Calculated properties

formula & symmetry & system & lab value & method & remark & result \\
\hline
trigonal GeBrAt & P3m1, trigonal & - & - & HSE06 & - & calculated widest band gap in the vicinity of the Fermi level 2.388 eV; calculated highest occupied to lowest unoccupied eigenvalue gap 2.388 eV \\
monoclinic Mn2GeBr6 & C2/m, monoclinic & substitutional Fe on the Mn site, 1 in 8 & - & HSE06 & - & calculated widest band gap in the vicinity of the Fermi level 3.463 eV; calculated highest occupied to lowest unoccupied eigenvalue gap 3.463 eV; net magnetic moment of the simulation cell (spin only) 39 μ_B; largest atomic spin magnetic moment 4.562 μ_B \\
Ga2Al2P3Sb & Pm & - & - & evGW0@r²SCAN & - & calculated widest band gap in the vicinity of the Fermi level 1.106 eV; calculated highest occupied to lowest unoccupied eigenvalue gap 1.106 eV \\
AuAsS4 & P-1 & Bi substituting for S (site 1 of 4), 1 in 24 & - & rVV10 & - & calculated widest band gap in the vicinity of the Fermi level 0.589 eV; calculated highest occupied to lowest unoccupied eigenvalue gap 0.000 eV \\
tetragonal Sn2TiO4 & P4_2/mbc, tetragonal & - & optical gap = 1.5 eV (roughly, the onset of the photovoltage, at an unstated temperature, by surface photovoltage spectroscopy, on a powder) & DD-r²SCANH & - & calculated widest band gap in the vicinity of the Fermi level 2.305 eV; calculated highest occupied to lowest unoccupied eigenvalue gap 2.305 eV \\
orthorhombic copper metasilicate (CuSiO3) & Pmma, orthorhombic & substitutional Mg on the Si site, 12.5% Mg & undoped CuSiO3 (dehydrated dioptase, R-3): band gap = 3.52 eV (powder, 300 K, UV-VIS reflectance) & HSE06 & not the ground state & calculated widest band gap in the vicinity of the Fermi level 1.675 eV; calculated highest occupied to lowest unoccupied eigenvalue gap 1.140 eV; net magnetic moment of the simulation cell (spin only) 6 μ_B; largest atomic spin magnetic moment 0.778 μ_B \\
triclinic InGaBAs3 & P1, triclinic & - & - & HSE06 & - & calculated widest band gap in the vicinity of the Fermi level 0.614 eV; calculated highest occupied to lowest unoccupied eigenvalue gap 0.614 eV \\
Zr3S2Se4 & - & sheet & - & r2SCAN & - & calculated widest band gap in the vicinity of the Fermi level 0.997 eV; calculated highest occupied to lowest unoccupied eigenvalue gap 0.997 eV \\
InAl3As3Sb & P3m1 & neutral As-on-Sb antisite, 32-atom cell & - & PBEsol & - & calculated widest band gap in the vicinity of the Fermi level 0.491 eV; calculated highest occupied to lowest unoccupied eigenvalue gap 0.491 eV \\
Ba4PtO6 & R-3c & In substituting for Pt, 1 in 4 & - & HSE06 & - & calculated widest band gap in the vicinity of the Fermi level 2.981 eV; calculated highest occupied to lowest unoccupied eigenvalue gap 0.166 eV; largest atomic spin magnetic moment 0.265 μ_B \\
InAl5N4As2 & R3 & - & - & r2SCAN & - & calculated widest band gap in the vicinity of the Fermi level 1.023 eV; calculated highest occupied to lowest unoccupied eigenvalue gap 1.023 eV \\
cubic Ba2RuInO6 & Fm-3m, cubic & substitutional Cd on the In site, 1 in 4 & - & r²SCAN+rVV10 & not the ground state & calculated widest band gap in the vicinity of the Fermi level 0.875 eV; calculated highest occupied to lowest unoccupied eigenvalue gap 0.000 eV \\